Simulation summary

compound, space group, case, method, remark, result, expt.
AlIn5N3P3, "P3m1, #156", -, PBEsol, -, electronic density of states near the Fermi level (within about 0.4 eV) 0.068 states/eV per atom, -
MnFe3Ni12, P4/mmm, -, HSE06, -, magnetic moment per atom 1.5 μ_B/atom, -
AlAu6Ba2Tl5, "Pm, #6", -, AM05, -, computed bandgap energy 0.0 eV, -
Co4Fe3Ni, "P-4m2, #115", pressure: 3 GPa, PBEsol, -, average volume per atom 11 A^3/atom, -
B3GaN2P2, "Pm, #6", -, GFN1-xTB (tight binding), -, computed bandgap energy 0.0 eV, -
ordered Ta0.25Nb0.75As0.5P0.5, "Cm, #8", -, r2SCAN, -, E_f -0.9 eV per atom, -
Fe2P2U, "P4/nmm, #129", under biaxial strain of +1.5% in the (001) plane, MS1, -, electronic density of states near the Fermi level (within about 0.2 eV) 0.859 states/eV per atom; spin polarisation of the electronic states near the Fermi level 49.74 %; largest local magnetic moment (spin contribution) 0.341 Bohr magnetons, -
MgN2Sn, "R-3m, #166", -, HSE06, -, computed bandgap energy 3.2 eV, "MgN2Sn (alloy, Fm-3m): band gap = 2.3 eV"
Nb4Ta3W2, "P-3m1, #164", lattice fixed to that of Nb4W2Mo3, PBEsol, doubtful, electronic density of states near the Fermi level (within about 0.2 eV) 0.926 states/eV per atom, -
Au2Ga2Sr, "P4/nmm, #129", -, r2SCAN+SOC, -, average volume per atom 21 A^3/atom, -
As2Te, "P-3m1, #164", -, PET-MAD-S 1.6+D3(BJ) (machine-learned potential), -, average volume per atom 25 A^3/atom, -
PdPtRhW, "P4mm, #99", -, HSE06, -, computed bandgap energy 0.0 eV, -
CoEuZn3, "Pm-3m, #221", -, SevenNet-l3i5 (machine-learned potential), without LO-TO splitting, highest-frequency Γ mode without LO–TO splitting 326 cm⁻¹, -
KNbO3, "Pm-3m, #221", "[001] axis strained by +1%, remaining dimensions unchanged", MACE-MPA-0 (machine-learned potential), -, total energy per atom referenced to zero strain 1.356 meV/atom; σ_uniaxial (tensile > 0) 3.189 GPa, -
AlFe2Si, "P4/mmm, #123", -, PBEsol, -, a-axis length 2.778 Å; cell length c 5.580 Å; density ρ 6.431 g/cm³; average nearest-neighbor distance ⟨dNN⟩ 2.385 Å, -
AgI6Na, "P-1, #2", under biaxial strain of -0.75% in the (001) plane, HSE06, -, computed bandgap energy 0.9 eV, -